{"formula": "Sn3Si7", "sg": "R3m", "xc": "r2SCAN+rVV10", "mean atomic volume [Å^3/atom]": 24.1}
{"formula": "InZnCuSb2", "sg": "Pmmm, orthorhombic", "case": "at 6 GPa", "xc": "PET-OMat-S (machine-learned potential)", "mean atomic volume [Å^3/atom]": 21.5}
{"formula": "simple cubic Bi", "measured": "Bi (R-3m): volume = 35.07 Å³/atom (78 K, diffraction)", "xc": "SevenNet-l3i5 (machine-learned potential)", "mean atomic volume [Å^3/atom]": 35.2}
{"formula": "zinc-blende InAs", "case": "+2% uniaxial strain along [001]", "measured": "unstrained InAs (F-43m): volume = 27.79 Å³/atom (diffraction)", "xc": "PBE+D3(BJ)+SOC", "mean atomic volume [Å^3/atom]": 29.3}
{"formula": "Al3GaB2N6", "sg": "P1", "xc": "PET-MAD-S 1.6+D3(BJ) (machine-learned potential)", "mean atomic volume [Å^3/atom]": 8.7}
{"formula": "Cu2SnBi", "sg": "P-6m2", "xc": "GGA-PBE", "mean atomic volume [Å^3/atom]": 20.8}
{"formula": "Ga7As2Sb5", "sg": "R3m", "xc": "PET-MAD-S 1.6 (machine-learned potential)", "mean atomic volume [Å^3/atom]": 27.2}
{"formula": "TiZrN2", "sg": "P-6m2, hexagonal", "xc": "MACE-MPA-0 (machine-learned potential)", "mean atomic volume [Å^3/atom]": 10.8}